TlCu<sub>2</sub>O<sub>4</sub> [I4<sub>1</sub>/a, #88] was studied in r2SCAN+U+rVV10, where its E<sub>compound</sub> − E<sub>competing</sub> phases equals 1 meV per atom.
Magnéli phase V<sub>6</sub>O<sub>11</sub> was studied in r2SCAN+U, where its largest atom-resolved magnetic moment equals 1.40 μB, its net magnetization equals 0.54 T and its energetic preference for ferromagnetism over the lowest-lying alternative ordering equals 5 meV per magnetic atom.
Within r2SCAN, the (20-21) surface of CoNi<sub>2</sub>CuGa<sub>6</sub> [P3m1, #156] (no spin) is found to have a specific surface energy of 1.50 J m-2.
Within r2SCAN, the (031) surface of Ca<sub>3</sub>Sn<sub>2</sub>O<sub>7</sub> [Amm2, #38] (remark: may be polar) is found to have a specific surface energy of 1.31 J m-2.
The (001) surface of Hf<sub>3</sub>SeS [P4/nmm, #129] was studied in r2SCAN+D4, where its specific surface energy equals 0.18 J m-2.
Pt<sub>9</sub>Al [P-62m, #189] was studied in r2SCAN, where its modulus of rigidity equals 60 GPa and its elastic modulus (E) equals 168 GPa.
La<sub>7</sub>Hf [Fm-3m, #225] was studied in LDA, where its cell volume per atom equals 30.1 Å^3/atom.
Within r2SCAN, KCu<sub>6</sub>O<sub>8</sub> [P4<sub>2</sub>/nmc, #137] is found to have a cell volume per atom of 18.0 Å^3/atom.
Li<sub>2</sub>Ni<sub>5</sub>O<sub>6</sub> [P-3m1, #164] was studied in r2SCANh (remark: the magnetic order is undecided), where its net magnetization equals 0.00 μB per atom.
Within r2SCAN+rVV10, AgCuAl2Te4 [I-4] is found to have a theoretical minimum direct band gap of 1.59 eV.
GdScTeO6 [P321] was studied in r2SCAN, where its mass density equals 6.05 g/cc, its E<sub>compound</sub> − E<sub>competing</sub> phases equals -13 meV per atom and its atomisation energy per atom equals 5.76 eV/atom.
The (010) surface of Y<sub>2</sub>CdGa<sub>3</sub>Ge [Cmmm, #65] was studied in r2SCAN, where its specific surface energy equals 0.64 J m-2.
Within r2SCAN, the (100) surface of MgTa<sub>2</sub>O<sub>6</sub> [Pbcn, #60] is found to have a specific surface energy of 0.98 J m-2.
Within r2SCAN, LaPt<sub>3</sub>Be<sub>2</sub> [P6/mmm, #191] is found to have a modulus of rigidity of 85 GPa and an elastic modulus (E) of 218 GPa.
Within r2SCAN+rVV10, La<sub>2</sub>Te<sub>3</sub> [Fddd, #70] is found to have a mass density of 5.36 g/cc, an E<sub>compound</sub> − E<sub>competing</sub> phases of 98 meV per atom and an atomisation energy per atom of 4.98 eV/atom. Experimentally, La2Te3 (I-43d) has a cohesive energy of 4.76 eV per atom (heats of formation). Experimentally, La2Te3 (Th3P4-defect structure, I-43d) has a density of 6.6 g/cm³.
Within r2SCAN, the (112) surface of ZnSiN2 [P-4m2] is found to have an ionization potential (IP) of 5.78 eV.
K<sub>2</sub>Zn<sub>13</sub>Se<sub>14</sub> [P-4m2, #115] was studied in HSE06, where its theoretical band gap equals 2.24 eV.
LiMgCd<sub>3</sub>InO<sub>6</sub> [C2/c, #15] was studied in HSE06, where its theoretical band gap equals 2.31 eV.
Within r2SCAN+rVV10, CsNi<sub>6</sub>In<sub>4</sub>Sb<sub>4</sub> [P6/mmm, #191] is found to have a cell volume per atom of 21.9 Å^3/atom.
Nb<sub>3</sub>Mo<sub>18</sub>Tc<sub>4</sub>S<sub>47</sub> [P31m, #157] was studied in r2SCAN+rVV10, where its cell volume per atom equals 18.0 Å^3/atom.
The (111) surface of PbCu<sub>16</sub>Cd<sub>8</sub>Si<sub>7</sub>Te<sub>8</sub>S<sub>24</sub> [Cm, #8] was studied in r2SCAN, where its specific surface energy equals 0.39 J m-2.
The (01-11) surface of Ni9CdInSnN3 [P3m1] was studied in PET-MAD, on structures that it relaxed and DFT didn't (remark: on the Ni3CdInSn side of (01−11), next to Ni), where its dissociation barrier of adsorbed H<sub>2</sub> (MLIP, on MLIP-relaxed structures) equals 0.11 eV, its E<sub>TS</sub> for H<sub>2</sub> dissociation (relaxed and evaluated with an ML potential) equals -0.41 eV and its co-adsorption energy of neighbouring H<sub>2</sub> fragments from a machine-learning interatomic potential at its own optimised geometries equals -0.43 eV.
Within r2SCAN, ThRh<sub>2</sub>As [Pnma, #62] is found to have a mass density of 11.51 g/cc, an E<sub>compound</sub> − E<sub>competing</sub> phases of 52 meV per atom, an atomisation energy per atom of 5.93 eV/atom and an electronic density of states at the Fermi level N(E<sub>F</sub>) of 0.54 per eV per atom.
Within r2SCAN, perovskite NdNiO<sub>3</sub> [Pnma, #62] is found to have a cell volume per atom of 11.0 Å^3/atom. When it is measured, the volume is 11.04 Å³/atom (diffraction).